Calculated properties

| Crystal | Space group | System | Functional | Remark | Result | measured |
|---|---|---|---|---|---|---|
| cubic Mn₄CrW | F4̄3m, No. 216 | - | r²SCAN | - | cell length a 6.527 Å | - |
| tetragonal Pt₄Fe | I4/m, No. 87 | - | r²SCAN | - | cell length a 6.154 Å; lattice parameter c 3.919 Å; density 18.71 g/cc; average nearest-neighbor distance 2.724 Å; shortest interatomic distance 2.721 Å | - |
| GeSi3 | P-4m2 | - | r²SCAN | - | cell length a 3.888 Å; lattice parameter c 10.97 Å | - |
| monoclinic NiCaSi₂ | C2/c, No. 15 | As_Si center (4-fold site), 1 in 16 | r²SCAN | - | cell length a 4.108 Å; length of lattice vector b 16.69 Å; lattice parameter c 3.921 Å; average of the 4 shortest interatomic distances from the doping site 2.368 Å; volume change per atom 0.817 % | - |
| trigonal OsRuSrO₆ | P312, No. 149 | - | PBEsol | doubtful | cell length a 5.261 Å; lattice parameter c 5.118 Å; density 6.428 g/cc; average nearest-neighbor distance 1.989 Å; shortest interatomic distance 1.918 Å | - |
| FeNaCs₂Cl₆ double perovskite | - | - | HSE06 | - | cell length a 10.45 Å; density 3.245 g/cc; average nearest-neighbor distance 2.703 Å; shortest interatomic distance 2.401 Å | a = 10.34 Å (295 K, powder X-ray diffraction) |
| monoclinic Al₄Fe₃ | C2/m, No. 12 | - | PBEsol | - | cell length a 9.994 Å; length of lattice vector b 7.424 Å; lattice parameter c 7.673 Å; density 5.022 g/cc; average nearest-neighbor distance 2.428 Å; β (conventional cell) 106.3 deg | - |
| hexagonal ScYCS | P6₃mc, No. 186 | - | r²SCAN | - | cell length a 3.583 Å; lattice parameter c 12.42 Å | - |
| orthorhombic Sn₃PdSr₂ | Fmmm, No. 69 | Eu_Sr center (next to 2 Pd and 10 Sn), 25% Eu | PBEsol | - | cell length a 8.875 Å; length of lattice vector b 9.363 Å; lattice parameter c 16.23 Å; average of the 12 shortest interatomic distances from the doping site 3.507 Å; volume change per atom -2.628 % | - |
| rhombohedral FeV₃Nb₂ | R3̄m, No. 166 | Mn_Fe center, 1 in 4 | r²SCAN | - | cell length a 5.033 Å; lattice parameter c 11.90 Å; average of the 6 shortest interatomic distances from the doping site 2.454 Å; volume change per atom 0.204 % | - |
| hexagonal InCoSc₃ | P6₃/mmc, No. 194 | Fe_Co center, 1 in 6 | r²SCAN | - | cell length a 6.881 Å; lattice parameter c 5.104 Å; average of the 8 shortest interatomic distances from the doping site 2.485 Å; volume change per atom 0.014 % | - |
| ramsdellite TiO2 | Pnma | Ge substituting for O (site 2 of 2), 1 in 16 | r²SCAN | - | cell length a 9.269 Å; length of lattice vector b 2.978 Å; lattice parameter c 5.194 Å; average of the 3 shortest interatomic distances from the doping site 2.306 Å; volume change per atom 5.218 % | - |
| In₈Mg | - | thin film exposing the (001) face, about 10 Å thick | PBEsol | - | cell length a 9.492 Å; average nearest-neighbor distance 3.154 Å; thickness excluding van der Waals radii 7.394 Å | - |
| monoclinic CuAuTeSe₃ | P2₁/m, No. 11 | Bi_Te center, 1 in 8 | r²SCAN | - | cell length a 4.719 Å; length of lattice vector b 7.546 Å; lattice parameter c 8.311 Å; average of the 3 shortest interatomic distances from the doping site 2.762 Å; volume change per atom -0.034 % | - |
| hexagonal VSe₂ | P6₃/mmc, No. 194 | - | rVV10 | - | cell length a 3.396 Å; lattice parameter c 25.03 Å | - |
| monoclinic K₄HClBr₂ | P2/m, No. 10 | O_Cl center, 1 in 4 | HSE06 | - | cell length a 7.772 Å; length of lattice vector b 4.481 Å; lattice parameter c 7.762 Å; average of the 6 shortest interatomic distances from the doping site 2.971 Å; volume change per atom -2.528 % | - |
| cubic AlNi₂V | Fm3̄m, No. 225 | Co_Ni center, 1 in 16 | r²SCAN | - | cell length a 5.750 Å; average of the 8 shortest interatomic distances from the doping site 2.495 Å; volume change per atom 0.085 % | - |
| tetragonal InPd₁₂Sb₃ | P4/mmm, No. 123 | Si_Sb center (site 1 of 2), 1 in 6 | r²SCAN | - | cell length a 3.999 Å; lattice parameter c 15.92 Å; average of the 12 shortest interatomic distances from the doping site 2.757 Å; volume change per atom -1.586 % | - |
| CoNi3Ge2Si2 | Amm2 | - | r²SCAN | - | cell length a 3.190 Å; length of lattice vector b 6.376 Å; lattice parameter c 9.458 Å | - |
| tetragonal Ge₂Si₃ | I4₁, No. 80 | Ga_Si center (next to 1 Ge and 3 Si), 1 in 24 | r²SCAN | - | cell length a 8.753 Å; lattice parameter c 5.529 Å; average of the 4 shortest interatomic distances from the doping site 2.400 Å; volume change per atom 0.363 % | - |
| triclinic Ag₂BaSiSTe₃ | P1, No. 1 | - | PBEsol | - | cell length a 6.323 Å; length of lattice vector b 6.699 Å; lattice parameter c 6.854 Å | - |
| trigonal Sn₅Ge₅Si₆ | P3m1, No. 156 | Sb_Ge center (site 5 of 5), 1 in 15 | r²SCAN | - | cell length a 4.152 Å; lattice parameter c 27.44 Å; average of the 4 shortest interatomic distances from the doping site 2.727 Å; volume change per atom 1.124 % | - |
| β-GaS | - | B_Ga center, 1 in 16 | r2SCAN+D3(BJ) | - | cell length a 3.545 Å; lattice parameter c 15.41 Å; average of the 4 shortest interatomic distances from the doping site 2.044 Å; volume change per atom -2.476 % | - |
| hexagonal MoWS₂Se₂ | P6̄m2, No. 187 | P_S center, 1 in 8 | r2SCAN+D3(BJ) | - | cell length a 3.247 Å; lattice parameter c 12.48 Å; average of the 3 shortest interatomic distances from the doping site 2.419 Å; volume change per atom -0.777 % | - |
| tetragonal Ga₂PdMn | P4/mmm, No. 123 | - | PBEsol | - | cell length a 2.778 Å; lattice parameter c 6.972 Å; density 9.283 g/cc; average nearest-neighbor distance 2.604 Å; shortest interatomic distance 2.580 Å | - |
| tetragonal Sc₄Ge₂N | I4/mmm, No. 139 | S_N center, 1 in 5 | r²SCAN | - | cell length a 4.311 Å; lattice parameter c 14.25 Å; average of the 6 shortest interatomic distances from the doping site 2.367 Å; volume change per atom 3.532 % | - |
| PdS | P63/mmc | - | r²SCAN | - | cell length a 3.600 Å; lattice parameter c 5.782 Å; density 7.086 g/cc; average nearest-neighbor distance 2.532 Å; average nearest-neighbor distance around S (CN = 6) 2.532 Å | PdS (P42/m): density 6.7 g/cm³ (300 K) |
| alpha-Ta₂C | P3̄m1, No. 164 | - | r²SCAN | - | cell length a 3.112 Å; lattice parameter c 4.941 Å; density 14.99 g/cc; average nearest-neighbor distance 2.189 Å; average nearest-neighbor distance around Ta (CN = 3) 2.189 Å | a = 3.091 Å (α, hexagonal), density 15 g/cm³ |
| rhombohedral NbS₂ | R3̄m, No. 166 | - | r2SCAN+D3(BJ) | - | cell length a 3.366 Å; lattice parameter c 18.09 Å; density 4.406 g/cc; average nearest-neighbor distance 2.471 Å; average nearest-neighbor distance around Nb (CN = 6) 2.471 Å | NbS2 (rhombohedral, R3m): density 4.4 g/cm³ (298 K) |
| orthorhombic Cu₃Ca₂O₅ | Cmmm, No. 65 | Ag_Ca center, 1 in 8 | r²SCAN | - | cell length a 3.835 Å; length of lattice vector b 19.05 Å; lattice parameter c 3.222 Å; average of the 8 shortest interatomic distances from the doping site 2.615 Å; volume change per atom 0.362 % | - |
| triclinic Sc₆P₂As₃Sb | P1̄, No. 2 | Ge_As center (site 1 of 2), 1 in 9 | r²SCAN | - | cell length a 3.877 Å; length of lattice vector b 7.799 Å; lattice parameter c 8.680 Å; average of the 6 shortest interatomic distances from the doping site 2.708 Å; volume change per atom 0.129 % | - |
| SrCa2Cu2 | P4/mbm | Na substituting for Sr, 1 in 6 | r²SCAN | - | cell length a 7.924 Å; lattice parameter c 4.382 Å; average of the 4 shortest interatomic distances from the doping site 3.244 Å; volume change per atom -1.603 % | - |